According to HSE06@PBE, a lithium atom occupying a sodium lattice site (Li$_{\mathrm{Na}}$) in NaNbS$_{2}$ (sodium niobium sulfide) in P6$_{3}$/mmc, hexagonal (1-in-8 replacement) has a calculated widest gap in the density of states around E$_{F}$ of 1.031 eV and a calculated energy gap between occupied and unoccupied states of 1.031 eV.
According to MS2, a sheet of AlNbAs2Br2 in Pm (1 layer) (remark: doubtful) has an E$_{vac}$ − E$_{VBM}$ of 5.54 eV.
According to PET-OMAD-S (machine-learned potential), Ti2TaW3 in P3m1 has a lowest optical phonon frequency at Γ (imaginary shown as negative) of 112.7 cm⁻¹.
According to DFT-PBEsol, rutile WO2 in P42/mnm has a heat of formation of -1.96 eV atom⁻¹. When WO2 (P21/c) is measured, the formation enthalpy is -570 kJ/mol, or -1.97 eV/atom (298 K).
At the DFT-PBEsol level, HfWN$_{2}$O$_{2}$ in Pc, monoclinic (remark: without LO-TO splitting) shows a maximum zone-center phonon frequency (no LO-TO splitting) of 842 cm⁻¹.
At the DFT-PBEsol level, a cobalt atom occupying an iridium lattice site (Co$_{\mathrm{Ir}}$) in Lu$_{2}$IrAgBi$_{2}$ intermetallic in R3m, rhombohedral (1-in-4 replacement) shows an average DOS within approximately ±0.4 eV of the Fermi level of 0.170 states/eV per atom.
According to DFT-r2SCAN, Ti$_{4}$Co$_{3}$IrSb$_{4}$ (titanium cobalt iridium antimonide) in P$\bar{4}$3m, cubic has a hole effective mass m$_{h}$* harmonically averaged over directions of 0.664 m0 and an alloy formation enthalpy from the F$\bar{4}$3m parent compounds TiCoSb and TiIrSb of 17.15 meV/atom.
At the DFT-PBE level, a neutral Li vacancy (site 2 of 2) in Li2TaNbO6 in R3 (40-atom cell) shows a total magnetic moment per cell of 0.998 μ_B and a largest local magnetic moment (spin contribution) of 0.090 μ_B.
According to DFT-HSE06, a gallium atom occupying a tin lattice site (Ga$_{\mathrm{Sn}}$) in rhombohedral K$_{2}$Sn$_{2}$O$_{3}$ in R$\bar{3}$m, rhombohedral (1-in-8 replacement) has a largest local magnetic moment (spin contribution) of 0.254 μ_B.
At the PBE0@PBE level, a 2D sheet of SiH in P$\bar{3}$m1, trigonal (1-layer) (remark: doubtful: differences from other cells or methods may come from unequal k-meshes, smearings or other settings) shows a calculated direct gap E$_{g}$,dir of 3.905 eV.
According to r²SCAN+D3(BJ), a (010)-oriented surface of C54 TiSi$_{2}$ in Fddd, orthorhombic (thickness t = 10.2 Å) has an average DOS within approximately ±0.2 eV of the Fermi level of 0.514 states/eV per atom.
At the DFT-PBEsol level, a neutral germanium monovacancy (V$_{\mathrm{Ge}}$) in Ge$_{3}$N$_{4}$ in I$\bar{4}$3d, cubic (28-atom host supercell) shows a total magnetic moment per cell of 4 μ_B.
According to HSE06@PBE, In2GaAlP4 in P3m1 has a calculated direct gap E$_{g}$,dir of 1.387 eV.
According to DFT-r2SCAN, a hafnium atom occupying a thorium lattice site (Hf$_{\mathrm{Th}}$) in ThB$_{6}$ (thorium boride) in Pm$\bar{3}$m, cubic (1-in-4 replacement) (remark: doubtful) has a substitution energy E$_{sub}$ of 3.19 eV.
According to DFT-r2SCAN, the (11-20) surface of WCo in P-6m2 (5.4 Å film) (remark: doubtful: it includes the strain energy of another functional's geometry) has a γ$_{surf}$ of 2.71 J m-2.
At the DFT-PBEsol level, the (10-10) surface of hcp Hf in P63/mmc (8.2 Å film) shows an electron work function of 3.93 eV. When Hf (hcp, P63/mmc) is measured, the work function is 3.9 eV (photoemission).
At the DFT (LDA) level, a neutral mercury-on-arsenic antisite (Hg$_{\mathrm{As}}$) (site 2 of 2) in Cu$_{6}$Hg$_{3}$As$_{4}$S$_{12}$ in R3, rhombohedral (25-atom simulation cell, with respect to the elemental phases) (remark: doubtful: it includes the strain energy of another functional's geometry) shows a defect formation enthalpy ΔH$_{f}$ of 0.78 eV.
According to DFT-PBEsol, Si has a mean atomic volume of 20.1 Å^3/atom. As measured, it has a volume of 20.02 Å³/atom (300 K, diffraction).
At the DFT-PBEsol level, Mg3AlGaO6 in Cm shows a mean atomic volume of 10.9 Å^3/atom.
According to DFT-PBEsol, AuCdSn2 in P-3m1 has an elastic tensor component C$_{13}$ of 42.70 GPa, an elastic tensor component C$_{33}$ of 108.8 GPa, an elastic tensor component C$_{44}$ of 17.94 GPa, a ν$_{H}$ of 0.370, a polycrystalline longitudinal sound velocity of 3.058 km s⁻¹ and a transverse acoustic velocity v$_{T}$ in polycrystalline form of 1.390 km s⁻¹.
According to PBE+D3(BJ), a 2D sheet of 1T-NbSe$_{2}$ in P$\bar{3}$m1, trigonal (4-layer) has an average DOS within approximately ±0.2 eV of the Fermi level of 0.559 states/eV per atom.
At the PBE+D3 level, tetragonal Na$_{3}$PS$_{4}$ in P$\bar{4}$2$_{1}$c, tetragonal shows a mean atomic volume of 21.0 Å^3/atom. Measurements on it find a volume of 21.44 Å³/atom (300 K, diffraction).
At the DFT-PBEsol level, a neutral antimony monovacancy (V$_{\mathrm{Sb}}$) (next to 2 S, 3 Se and 1 Te) in a sheet of Sb$_{4}$SSe$_{2}$Te$_{3}$ (20-atom host supercell) (remark: doubtful) shows an electron work function of 5.13 eV.
At the revPBE+D3(BJ) level, a gallium atom occupying a zinc lattice site (Ga$_{\mathrm{Zn}}$) in ZnSiN$_{2}$ in R3m, rhombohedral (1-in-7 replacement) (remark: doubtful: it includes the strain energy of another functional's geometry) shows a substitution energy E$_{sub}$ of 0.22 eV.